DFT results

Experiment gives CuS (P63/mmc) a volume of 17.04 Å³/atom (diffraction). Within rev-vdW-DF2, CuS (F-43m) is found to have a cell volume per atom of 17.4 Å³/atom.

Within LDA, Cu2 Hg1 S2 Se2 Sn1 (C2) is found to have a cell volume per atom of 21.9 Å³/atom.

Within r2SCAN, PdCu2Sn4 (R-3m) is found to have a cell volume per atom of 20.4 Å³/atom.

Be1 Cd2 S3 (P3m1) was studied in r2SCAN, where its cell volume per atom equals 21.6 Å³/atom.

Within GFN1-xTB (tight binding), Al2 As1 Ga1 P2 (I-4m2) (+3% (001) biaxial strain) is found to have a cell volume per atom of 22.4 Å³/atom.

Ga1 In1 S2 Te1 (Cc) was studied in AM05, where its cell volume per atom equals 29.2 Å³/atom.

Within PBEsol, Ag1 Cu1 In2 Te4 (I-4) is found to have a cell volume per atom of 31.2 Å³/atom.

Within r2SCAN+SOC, C1 N2 Nb1 W2 (Imm2) is found to have a cell volume per atom of 11.2 Å³/atom.

As measured, unstrained GaP (F-43m) has a volume of 20.24 Å³/atom (diffraction). Within rMS-RPBEl, wurtzite GaP (-1.5% (11-20) biaxial strain) (remark: doubtful: the cell may not be fully relaxed) is found to have a cell volume per atom of 20.3 Å³/atom.

Within PET-OMat-S (machine-learned potential), C3 Ta1 V2 W3 (P3m1) is found to have a cell volume per atom of 12.3 Å³/atom.

Within LDA, Ge1 Se2 Sn1 (Cm) is found to have a cell volume per atom of 28.0 Å³/atom.

Within LDA, Cs4TlCl5 (I4) (+2.4% uniaxial strain along [100]) is found to have a cell volume per atom of 37.3 Å³/atom.

Within HSE06, B4 Nb3 W1 (Cm) is found to have a cell volume per atom of 11.0 Å³/atom.

Within MS-B86bl, Ag1 Cu4 Li5 (Cmmm) is found to have a cell volume per atom of 13.9 Å³/atom.

In the lab, SrAgBi (P63/mmc) shows a volume of 29.10 Å³/atom (diffraction). Within r2SCAN, SrAgBi (Cmc21) is found to have a cell volume per atom of 30.2 Å³/atom.

Within PBEsol, As2 Na1 O7 Y1 (C2) (+1% strain applied along the [100] axis) is found to have a cell volume per atom of 14.5 Å³/atom.

Within HSE06, F6 Li1 Ru1 (P312) is found to have a cell volume per atom of 12.4 Å³/atom.

Within PET-OMat-S+D3(BJ) (machine-learned potential), Mo2 S4 Te2 W1 (Cm) (+2% strain applied along the [010] axis) is found to have a cell volume per atom of 20.0 Å³/atom.

I4 Li3 Tl1 (Cmmm) was studied in LDA, where its cell volume per atom equals 28.6 Å³/atom.

Within r2SCAN, Y2PdGa (Amm2) is found to have a cell volume per atom of 23.1 Å³/atom.

K2Ga2S2TeSe (Pm) was studied in PBEsol0, where its cell volume per atom equals 31.4 Å³/atom.

MoSi2-type Au2Al (+0.8% strain applied along the [110] axis) was studied in PBEsol, where its cell volume per atom equals 16.2 Å³/atom.

Co3 Fe1 (R-3m) was studied in HISS, where its cell volume per atom equals 12.2 Å³/atom.

Within HSE06, BaSr2S3 (Immm) is found to have a cell volume per atom of 30.9 Å³/atom.